Simulation summary

At the PBE0 level, the gold aluminum sulfide AuAlS2 (No. 84) shows a computed maximum bandgap in the neighbourhood of the Fermi energy of 4.889 eV and a computed occupied-unoccupied gap of 4.889 eV. According to ωB97X, a neutral H(i) center in manganese gallium sulfide Mn2Ga2S5 (No. 164) (simulation box of 36 atoms) (remark: not the ground state) has a computed maximum bandgap in the neighbourhood of the Fermi energy of 2.176 eV, a computed occupied-unoccupied gap of 0.000 eV, a total spin magnetic moment of the cell of 39 μ_B and a largest local spin magnetic moment μ_spin of 4.500 μ_B. Measurements on undoped Mn2Ga2S5 (P-3m1) find a band gap of 1.58 eV (powder, diffuse reflectance). According to DD-r²SCANH, La6MoO12 (R-3) has a computed maximum bandgap in the neighbourhood of the Fermi energy of 4.627 eV and a computed occupied-unoccupied gap of 4.627 eV. According to LDA, a neutral Si(Ge) center (site 7 of 7) in Ge7Si5 (No. 6) (simulation box of 24 atoms) has a computed maximum bandgap in the neighbourhood of the Fermi energy of 0.443 eV and a computed occupied-unoccupied gap of 0.443 eV. At the DD-r²SCANH level, the magnesium zinc sulfide MgZn2S3 (No. 31) shows a computed maximum bandgap in the neighbourhood of the Fermi energy of 4.369 eV and a computed occupied-unoccupied gap of 4.369 eV. According to HSE06, a Pt(Li) center in lithium manganese bromide Li2MnBr4 (No. 65) (1 in every 8 substituted) has a computed maximum bandgap in the neighbourhood of the Fermi energy of 2.231 eV, a computed occupied-unoccupied gap of 2.231 eV, a total spin magnetic moment of the cell of 21 μ_B and a largest local spin magnetic moment μ_spin of 4.656 μ_B. At the HSE06 level, a S(Te) center (3-fold site) in indium(III) telluride (In2Te3) (No. 8) (1 in every 21 substituted) shows a computed maximum bandgap in the neighbourhood of the Fermi energy of 0.847 eV and a computed occupied-unoccupied gap of 0.847 eV. Experimentally, undoped In2Te3 (α, cubic, F-43m) has a band gap of 1.02 eV. According to HSE06, a neutral Vac(Si) center (site 3 of 9) in Ge7Si9 (No. 8) (simulation box of 48 atoms) has a computed maximum bandgap in the neighbourhood of the Fermi energy of 0.417 eV and a computed occupied-unoccupied gap of 0.000 eV. According to HSE06, Ti substituting for Zn (site 2 of 3) in Zn3Mo2O9 (P21/m) (1 in 6) has a computed maximum bandgap in the neighbourhood of the Fermi energy of 2.701 eV, a computed occupied-unoccupied gap of 0.288 eV, a total spin magnetic moment of the cell of 2 μ_B and a largest local spin magnetic moment μ_spin of 0.800 μ_B. According to HSE06, a neutral O vacancy in Mg2GeO4 (Fddd) (28-atom cell) has a computed maximum bandgap in the neighbourhood of the Fermi energy of 4.054 eV and a computed occupied-unoccupied gap of 4.054 eV. In experiments on Mg2GeO4 (spinel, Fd-3m), the optical gap is 5.1 eV (film, spectroscopic ellipsometry). According to MS1, a Sn(Se) center in zinc-blende beryllium selenide (1 in every 27 substituted) has a computed maximum bandgap in the neighbourhood of the Fermi energy of 1.208 eV and a computed occupied-unoccupied gap of 0.000 eV. In the lab, undoped BeSe (adamantine, F-43m) shows a band gap of 4.3 eV (300 K). According to HSE06, a neutral S vacancy in a sheet of GeS (32-atom cell) has a computed maximum bandgap in the neighbourhood of the Fermi energy of 1.825 eV and a computed occupied-unoccupied gap of 1.825 eV. According to SG4, a neutral Ge(Pt) center in a sheet of Ge2PtS2Te2 (simulation box of 35 atoms) has a computed maximum bandgap in the neighbourhood of the Fermi energy of 0.596 eV and a computed occupied-unoccupied gap of 0.596 eV. At the DD-RSH-CAM level, a neutral O(i) center in barium lanthanum iron oxide Ba2LaFeO6 (No. 225) (simulation box of 30 atoms) (remark: not the ground state) shows a computed maximum bandgap in the neighbourhood of the Fermi energy of 1.419 eV, a computed occupied-unoccupied gap of 1.419 eV, a total spin magnetic moment of the cell of 9 μ_B and a largest local spin magnetic moment μ_spin of 3.602 μ_B. At the OFR2 level, a P(Al) center (site 1 of 3) in aluminum tetraoxycarbide (Al4CO4) (No. 36) (12.5% P doping) shows a computed maximum bandgap in the neighbourhood of the Fermi energy of 2.823 eV and a computed occupied-unoccupied gap of 2.823 eV. At the r2SCAN level, a Co(Fe) center in yttrium iron oxide YFe2O4 (No. 10) (1 in every 8 substituted) shows a computed maximum bandgap in the neighbourhood of the Fermi energy of 0.651 eV and a computed occupied-unoccupied gap of 0.315 eV.